Simulation summary

Within r2SCAN+D3(BJ)-ATM, Sc2AlF9 (space group P-3m1) ((0001) biaxial strain, ε = -1.6%) is found to have a V/N of 14.4 A^3/atom.

Within GFN1-xTB (tight binding), Ga3P2As (space group P-4m2) is found to have a V/N of 23.0 A^3/atom.

Within DFT-PBEsol, AcCuF6 (space group C2/m) (P = 2.5 GPa) is found to have a V/N of 12.3 A^3/atom.

Within DFT-HSE06, ordered GeS0.2Se0.6Te0.2 (space group R3m) (P = 6 GPa) is found to have a V/N of 20.9 A^3/atom.

Within DFT-r2SCAN, Sc2Se2Te (space group Immm) (P = 2 GPa) is found to have a V/N of 26.0 A^3/atom.

Ca2AgZn (space group P4/mmm) was studied in DFT (LDA), where its V/N equals 22.6 A^3/atom.

Within DFT (LDA), Au5SiP (space group P4/mmm) is found to have a V/N of 17.1 A^3/atom.

B2NAs (space group P-4m2) (P = 7.5 GPa) was studied in GFN1-xTB (tight binding), where its V/N equals 9.3 A^3/atom.

La3H2FCl6 (space group Cm) was studied in r2SCAN+D3(BJ), where its V/N equals 23.2 A^3/atom.

ZrF2 (space group R3m) was studied in HSE06+D3, where its V/N equals 13.9 A^3/atom.

Within DFT-PBEsol, LaRuGe (space group P63/mmc) is found to have a V/N of 21.6 A^3/atom.

Within LAK, BaLa2O2 (space group I4/mmm) is found to have a V/N of 36.1 A^3/atom.

LaIrZn (space group P-6m2) was studied in DFT-r2SCAN, where its V/N equals 22.0 A^3/atom.

Within DFT (LDA), SnPt3O8 (space group C2/m) is found to have a V/N of 10.8 A^3/atom.

ordered Cd0.5Mg0.5S0.5Se0.5 (space group P-4m2) was studied in DFT-PBEsol, where its V/N equals 25.3 A^3/atom.

Within DFT-HSE06, Cu2InGaS4 (space group I-4) (-1.5% uniaxial strain along [110]) is found to have a V/N of 20.1 A^3/atom.

Within DFT-PBEsol, Hf3TiIn (space group Imm2) is found to have a V/N of 20.5 A^3/atom.

CsH2I (space group Pmmn) was studied in r2SCAN+D3(BJ), where its V/N equals 30.6 A^3/atom.

Within PET-OMat-S (machine-learned potential), Pt5Au4 (space group I4/mmm) is found to have a V/N of 16.6 A^3/atom.

Within DFT-r2SCAN, ZrTa5C6 (space group P-3m1) is found to have a V/N of 11.4 A^3/atom.

CaAgGa3 (space group I-4m2) was studied in PET-OMat-S (machine-learned potential), where its V/N equals 20.6 A^3/atom.

Within DFT (LDA), Zr3S2Se2Te2 (space group P3m1) is found to have a V/N of 24.2 A^3/atom.

Mg5ZnO6 (space group P4/mmm) (P = 4.5 GPa) was studied in rigid-ion Morse (force field), where its V/N equals 9.2 A^3/atom.

MoPt4 (space group I4/m) was studied in MACE-MPA-0 (machine-learned potential), where its V/N equals 15.5 A^3/atom.

MgCd2S3 (space group P3m1) ((0001) biaxial strain, ε = +3.6%) was studied in PET-OMAD-S (machine-learned potential), where its V/N equals 24.9 A^3/atom.

Within DFT-r2SCAN, Hf4AsGaN2 (space group P-6m2) is found to have a V/N of 15.3 A^3/atom.

When BBr3 (P63/m) at ambient pressure is measured, the volume is 30.65 Å³/atom (diffraction). BBr3 (space group P63/m) (P = 2 GPa) was studied in PET-OMAD-S+D3(BJ) (machine-learned potential), where its V/N equals 24.1 A^3/atom.

Within HSE06+D3, Ir4S3OCl4 (space group P3m1) is found to have a V/N of 18.8 A^3/atom.

Within DFT-HSE06, WRhNi4 (space group F-43m) is found to have a V/N of 11.5 A^3/atom.

B3 BeSe ((110) biaxial strain, ε = +1.6%) was studied in DFT-PBEsol, where its V/N equals 17.3 A^3/atom.

Sc3In2Al (space group P4/mmm) was studied in MACE-MPA-0 (machine-learned potential), where its V/N equals 21.7 A^3/atom.

Within r2SCAN-L, Ag5In (space group R32) is found to have a V/N of 18.4 A^3/atom.